Task: estimate the DFT-r2SCAN result for C6 Nb5 W1 (P6̄m2, No. 187).
Answer: DOS within ~0.4 eV of EF 0.655 states/eV per atom

Task: estimate the mBEEF result for Cu3 Ni2 P6 Pd1 (R3̄, No. 148).
Answer: DOS within ~0.4 eV of EF 0.311 states/eV per atom

Q: What does DFT-PBEsol give for Ca7 La1 Zn2 (Amm2, No. 38)?
A: The DOS within ~0.4 eV of EF is 1.261 states/eV per atom, the highest Γ-point phonon frequency of the simulation cell is 185.1 1/cm and the ΔH_mix relative to Ca₄Zn (I4/mmm) and La₄Zn (I4/mmm) is 56.51 meV per atom.

Task: estimate the HISS result for Co2 Gd1 Ir1 Pt2 (Imma, No. 74).
Answer: DOS within ~0.4 eV of EF 0.324 states/eV per atom, near-EF spin polarization 1.53 % and largest single-site spin moment (m_max) 7.005 μB

Task: estimate the DFT (LDA) result for Pt2 S5 Ta1 Te1 (Cm, No. 8).
Answer: DOS within ~0.4 eV of EF 0.294 states/eV per atom

Q: What does DFT-HSE06 give for Ca1 Co1 Fe1 P1 Si1 (Imm2, No. 44)?
A: The DOS within ~0.4 eV of EF is 0.244 states/eV per atom, the highest Γ-point phonon frequency of the simulation cell is 421.7 1/cm and the ΔH_mix relative to CaCo₂SiP (I4mm) and CaFe₂SiP (I4mm) is -34.35 meV per atom.

Task: estimate the r2SCAN+rVV10 result for Hf1 Mo1 Ni1 Zr1 (P4mm, No. 99).
Answer: DOS within ~0.4 eV of EF 0.812 states/eV per atom

Q: What does WC give for CoPtCu10 (C2/m) (at 1.5 GPa)?
A: The DOS within ~0.4 eV of EF is 0.548 states/eV per atom, the near-EF spin polarization is -42.92 % and the largest single-site spin moment (m_max) is 1.333 μB.

Q: What does DFT-r2SCAN give for Fe1 Hf1 Mn1 P2 (F222, No. 22)?
A: The DOS within ~0.4 eV of EF is 0.484 states/eV per atom and the highest Γ-point phonon frequency of the simulation cell is 487.3 1/cm.

Q: What does DFT-PBEsol give for N6 Ti1 W1 Zr4 (P4mm, No. 99) (constrained to the HfZr₄TiN₆ lattice)?
A: The DOS within ~0.4 eV of EF is 0.437 states/eV per atom.

Q: What does WC give for Au8 Ni1 Pt1 (P4/m, No. 83) (remark: doubtful: the average over energy may be far from the value at the Fermi level itself, and can even change the other way)?
A: The DOS within ~0.4 eV of EF is 0.620 states/eV per atom.

Q: What does DFT (LDA) give for V2FeW (P4/mmm)?
A: The DOS within ~0.4 eV of EF is 0.907 states/eV per atom and the ΔH_mix relative to VW (Pm3̄m) and VFe (Pm3̄m) is 30.18 meV per atom.

Task: estimate the rVV10 result for S6 Se1 Sn4 Te1 (Pm, No. 6).
Answer: DOS within ~0.4 eV of EF 0.150 states/eV per atom, shear modulus (VRH average) 16.01 GPa, aggregate Young's modulus Y (VRH) 41.36 GPa, highest Γ-point phonon frequency of the simulation cell 303.2 1/cm, ΔH_mix relative to Sn₂S₃Se (Pmn21) and Sn₂S₃Te (Pmn21) 0.964 meV per atom and Voigt-Reuss-Hill Poisson ratio ν_VRH 0.291

Task: estimate the rVV10 result for In2 Lu3 Y1 Zn2 (I4mm, No. 107).
Answer: DOS within ~0.4 eV of EF 0.644 states/eV per atom

Task: estimate the r2SCAN+rVV10 result for γ′-trinickel aluminide.
Answer: DOS within ~0.4 eV of EF 0.608 states/eV per atom, near-EF spin polarization -50.27 % and largest single-site spin moment (m_max) 0.347 μB
As measured, it has an ordered moment of 0.075 μB (cubic Cu3Au type (L1_2), for Ni, magnetisation).

Q: What does r2SCAN+SOC give for ZnHf2In3 (P2/m)?
A: The DOS within ~0.4 eV of EF is 0.366 states/eV per atom.